DFT results

When Fe2P2O7 (P21/c) is calculated with PBEsol+SOC, the net moment is 0.7 μB/atom.
We ran rVV10 on C5H8NO3PS (P21/c) (at 1.5 GPa) (remark: without LO-TO splitting) and found that its top optical phonon is 3140 cm-1.
When CuAu-ordered In0.5Ga0.5P (P-4m2) is calculated with DFT (LDA), the mean electron mass is 0.07 m_e. Measurements on In0.5Ga0.5P (alloy, F-43m) find an electron mass of 0.092 m_e (film, optically detected cyclotron resonance).
When monoclinic ordered Rb0.5Na0.5PbSb0.25As0.75 (Cm) is calculated with DFT-PBEsol, the volume is 32 Å³/atom.
We ran DFT-r2SCAN on cubic Hf2Co6C (Fm-3m) and found that its net moment is 0.2 μB/atom.
We ran MN15-L on Se2S (P21) (-2.4% biaxial strain in the (001) plane) and found that its computed smallest direct gap is 2.257 eV.
We ran DFT-r2SCAN on tetragonal TaAgCu (P4/nmm) and found that its density of states within about 0.2 eV of the Fermi level is 0.400 states/eV per atom.
When tetragonal Al7NSb6 (I-4m2) is calculated with DFT-r2SCAN, the energy of formation is -0.2 eV/atom.
When orthorhombic Mn2FeAl5 (Amm2) is calculated with AM05, the density of states within about 0.4 eV of the Fermi level is 0.649 states/eV per atom, the spin polarisation near the Fermi level is -27.71 % and the largest spin moment on one atom is 2.236 μB.
When cubic CaLa2O4 (Fd-3m) is calculated with TPSS, the mean electron mass is 0.90 m_e.
When Rb2PbI4 (C2/m) is calculated with DFT-PBEsol, the mean electron mass is 0.47 m_e.
We ran SOGGA on tetragonal Cd3SnS3Se (P4/mmm) and found that its density of states within about 0.2 eV of the Fermi level is 0.162 states/eV per atom.
When AsOF (Cc) (at 2 GPa) is calculated with r²SCAN+D3(BJ), the volume is 15 Å³/atom.
We ran MS0 on cubic ScAgLi2 (Fm-3m) and found that its density of states within about 0.2 eV of the Fermi level is 1.239 states/eV per atom and its mean Fermi velocity is 2.756 10⁵ m/s.
We ran DFT-PBEsol on trigonal AuCuBr6 (P-3) and found that its energy of formation is -0.2 eV/atom.
We ran HSE06+D3 on monoclinic C12H8AuN5O3 (C2) and found that its volume is 12 Å³/atom.
We ran DFT-PBEsol on monoclinic FeCu2 (P21/m) (+4.5% [100]/[010] shear strain) (remark: not the ground state) and found that its density of states within about 0.4 eV of the Fermi level is 1.069 states/eV per atom, its largest spin moment on one atom is 2.451 μB, its energy relative to the unstrained cell is 6.533 meV/atom and its shear stress is 4.158 GPa.
We ran DFT-HSE06 on rhombohedral BaBi2Al2O7 (R32) (-3% axial strain along [0001] at fixed cross-section) and found that its computed band gap is 4.5 eV.
When monoclinic Sc4Co2Sn5 (C2/m) is calculated with DFT-HSE06, the computed band gap is 0.0 eV.
We ran DFT-r2SCAN on orthorhombic TaMoPt4 (Pmmm) and found that its energy of formation is -0.6 eV/atom.
We ran PET-OMat-S (machine-learned potential) on orthorhombic Fe3CoPtNi7 (Pmm2) and found that its shear modulus (Hill average) is 95.60 GPa, its Young's modulus (Hill average) is 227.1 GPa, its Poisson's ratio (Hill average) is 0.188, its longitudinal speed of sound in a polycrystal is 4.978 km/s, its transverse speed of sound in a polycrystal is 3.087 km/s and its elastic Debye temperature is 449.1 K.
We ran DFT-r2SCAN on monoclinic Ta2Mo4C3 (C2/m) (C2/m ordering, 39% unlike pairs) and found that its density is 11.14 g/cm³, its mean distance to the nearest neighbour is 2.128 Å, its lattice constant a is 10.88 Å, its lattice constant b is 3.071 Å, its lattice constant c is 7.134 Å and its β of the conventional cell is 102.0 °.
We ran r²SCAN-L on Ru2Co3Ga (Cmmm) and found that its net moment is 0.6 μB/atom.
We ran LDA (VWN) on cubic LiMgPtBi (F-43m) (lattice parameters set to LiMgPtSb values) and found that its density of states within about 0.2 eV of the Fermi level is 0.184 states/eV per atom and its mean Fermi velocity is 6.439 10⁵ m/s.